First-principles data

[r2SCAN+D4] trigonal MgHg₄S₅ (space group P3m1, #156), P3m1 chemical order, 10% hetero-pairs (remark: doubtful: it includes the strain energy of another functional's geometry): total energy with respect to the P3m1 configuration with 20% unlike-atom pairs = -1.159 meV/atom
[CHGNet 0.3.0+D3(BJ) (machine-learned potential)] orthorhombic HoSI (space group Pmmn, #59): atomic volume = 33.0 A^3/atom
[r²SCAN] MgMn3SeSTe2 (space group Cm), on the lattice of MgCd3SeSTe2: net spin moment = 1.88 μ_B/atom
[r²SCAN] rhombohedral BaAg₄Sb₂ (space group R3̄m, #166): D(E) averaged from about 0.2 eV below to about 0.2 eV above EF = 0.130 states/eV per atom
[r²SCAN] tetragonal Mo₅Sb₄ (space group I4/m, #87): calculated density = 9.000 g/cm³, average nearest-neighbor distance = 2.703 angstrom, cell parameter a = 10.16 angstrom, lattice parameter c = 3.457 angstrom, average first-shell bond length around the Mo site = 2.874 angstrom
[r²SCAN] rhombohedral Ag₃AsO₄ (space group R3c, #161), +0.5% strain applied along the [112̄0] axis: lattice parameter c = 10.59 angstrom, calculated density = 6.615 g/cm³, average nearest-neighbor distance = 1.919 angstrom, shortest bond length from As to its first coordination sphere = 1.697 angstrom, distance from arsenic to the furthest atom in its first coordination sphere = 1.716 angstrom, ⟨ε⊥⟩ = -0.211 % [measured: unstrained Ag3AsO4 (P-43n): density 6.657 g/cm³ (298 K)]
[PBEsol] cubic AgCr₄MnSe₈ (space group F4̄3m, #216): E_form = -0.42 eV/atom
[r²SCAN] cubic Fe₃Ge (space group Pm3̄m, #221), -2% strain applied along the [001] axis: D(E) averaged from about 0.2 eV below to about 0.2 eV above EF = 0.393 states/eV per atom, Fermi velocity averaged over the Fermi surface = 5.265 10⁵ m/s, near-EF spin polarization = 8.65 %, largest local magnetic moment (spin contribution) = 2.728 Bohr magnetons [measured: unstrained Fe3Ge (Pm-3m): ordered moment 2.2 μB (for Fe, by magnetisation measurements)]
[r2SCAN+D3(BJ)] monoclinic C₆N₆O₃ (space group P2₁, #4), P = 2 GPa (remark: doubtful): mh* (harmonic average over directions) = 3.570 m₀
[PBEsol+SOC] tetragonal SmB₅C (space group P4mm, #99), +1% isotropic strain within the (001) plane: net spin moment = 0.84 μ_B/atom
[optB88-vdW] MnRh2Ga4 (space group P4/mmm): net spin moment = 0.00 μ_B/atom
[r²SCAN] YCo3Ni2 (space group P6/mmm), spins up-up-down (remark: doubtful): E − E(parallel-spin start) = 218.5 meV per Co atom